Computed values

MnFeCoNi5 [P4/mmm] / DFT (PBEsol) / electronic density of states near the Fermi level (within about 0.2 eV): 0.845 states/eV per atom / spin polarization ratio near the Fermi energy: -24.38 % / largest atomic spin magnetic moment: 3.153 Bohr magnetons
Ni₅Ge [C2/m, no. 12], +1% biaxial strain parallel to (100) / r2SCAN meta-GGA / electronic density of states near the Fermi level (within about 0.2 eV): 0.966 states/eV per atom / spin polarization ratio near the Fermi energy: -55.27 % / largest atomic spin magnetic moment: 0.455 Bohr magnetons / strain energy: 2.593 meV per atom / ⟨σ∥⟩ (tension positive): 3.625 GPa
V3Te2Se4 [Cm], -2% uniaxial strain along [010] / r²SCAN+D3(BJ) / electronic density of states near the Fermi level (within about 0.2 eV): 0.500 states/eV per atom / strain energy: 2.800 meV per atom / stress along the uniaxial loading direction (positive for tension): -1.899 GPa
Mn₃N₂ [I4/mmm, no. 139], +2% biaxial strain parallel to (001) / r²SCAN+SOC (remark: not the ground state) / electronic density of states near the Fermi level (within about 0.2 eV): 0.515 states/eV per atom / largest atomic spin magnetic moment: 3.140 Bohr magnetons / maximum on-site orbital magnetic moment (absolute value): 0.009 Bohr magnetons [experimental value: unstrained Mn3N2 (I4/mmm): ordered moment 3.4 μB (for Mn, 11 K, neutron powder diffraction)]
C15 ScNi₂, -1% strain applied along the [001] axis / HSE06 hybrid DFT / electronic density of states near the Fermi level (within about 0.2 eV): 0.451 states/eV per atom
AlW₈ [I4/mmm, no. 139] / vdW-DF-C09 / electronic density of states near the Fermi level (within about 0.2 eV): 0.520 states/eV per atom
Ti₂ZnGa₃ [Cmmm, no. 65], -1.5% axial strain along [100] at fixed cross-section / DFT-LDA / electronic density of states near the Fermi level (within about 0.2 eV): 0.453 states/eV per atom
1T-PtSe₂, [1-100]–[11-20] shear strain: +3.38% / DFT-LDA / electronic density of states near the Fermi level (within about 0.2 eV): 0.281 states/eV per atom / ⟨vF⟩: 4.513 10⁵ m/s / strain energy: 4.304 meV per atom / shear component of the stress tensor: 2.030 GPa
PtNi₂Si₄ [R-3m, no. 166] / HSE06 hybrid DFT / electronic density of states near the Fermi level (within about 0.2 eV): 0.218 states/eV per atom / G_VRH: 70.72 GPa / Hill Young's modulus EH: 187.9 GPa / elastic stiffness coefficient c11: 262.5 GPa / elastic stiffness coefficient c12: 181.4 GPa / elastic stiffness coefficient c13: 90.42 GPa
CoRhAl [P3m1, no. 156] / HSE06 hybrid DFT / electronic density of states near the Fermi level (within about 0.2 eV): 0.325 states/eV per atom / spin polarization ratio near the Fermi energy: 12.09 % / largest atomic spin magnetic moment: 2.265 Bohr magnetons
MnAu₂Sn [Fm-3m, no. 225], -1.5% strain applied along the [111] axis / PBEsol+SOC / electronic density of states near the Fermi level (within about 0.2 eV): 0.340 states/eV per atom / largest atomic spin magnetic moment: 3.887 Bohr magnetons / maximum on-site orbital magnetic moment (absolute value): 0.014 Bohr magnetons
LaCr₂SiGeC [P4mm, no. 99] / vdW-DF2 / electronic density of states near the Fermi level (within about 0.2 eV): 0.618 states/eV per atom / spin polarization ratio near the Fermi energy: -1.56 % / largest atomic spin magnetic moment: 0.749 Bohr magnetons
YAu2Zn5 [Immm] / r2SCAN meta-GGA / electronic density of states near the Fermi level (within about 0.2 eV): 0.341 states/eV per atom
ZnMn₂CrO₆ [R3, no. 146], ε_biax = +1.5% in the (0001) plane, all other strains zero / DFT (PBEsol) (remark: doubtful: the average over energy may be far from the value at the Fermi level itself, and can even change the other way) / electronic density of states near the Fermi level (within about 0.2 eV): 0.262 states/eV per atom / spin polarization ratio near the Fermi energy: 96.06 %
Ni3N [P6322] / vdW-DF3-opt2 / electronic density of states near the Fermi level (within about 0.2 eV): 0.606 states/eV per atom
Hf₃Ti₃CN₂ [P31m, no. 157] / DFT (PBEsol) / electronic density of states near the Fermi level (within about 0.2 eV): 1.023 states/eV per atom